Simulation summary

| Compound | Space group | Theory | Remark | Volume per atom [Å³/atom] | expt. |
|---|---|---|---|---|---|
| Cr2FeRuN | P4/mmm | PBEsol | doubtful | 10 | - |
| AlB2-type molybdenum diboride | - | r²SCAN | - | 9 | volume = 8.36 Å³/atom (diffraction) |
| alpha-SnO | P4/nmm | optB88-vdW | - | 19 | volume = 18.13 Å³/atom (296 K, diffraction) |
| CePtSi2 | Cmcm | PBE | - | 19 | volume = 18.99 Å³/atom (diffraction) |
| LaY2ScO6 | R3 | PBE | - | 14 | - |
| TiWGe2Si2 | C2 | PBEsol | - | 14 | - |
| Pd2Pt2SiGe3 | Pm | PBEsol | - | 16 | - |
| BaFe2P2 | I4/mmm | PBEsol | - | 17 | volume = 18.35 Å³/atom (diffraction) |
| MgCd2ZnTe4 | Cm | PET-OMat-S (machine-learned potential) | - | 34 | - |
| V3MoO6 | R3 | PET-OMat-S (machine-learned potential) | doubtful: it relaxed to a cell whose proportions differ from the given one's by over 8% | 11 | - |
| CoNi2Si6 | Immm | PBE | - | 13 | - |
| tellurium | Pm-3m | PBE | - | 33 | Te (P3221): volume = 33.77 Å³/atom (diffraction) |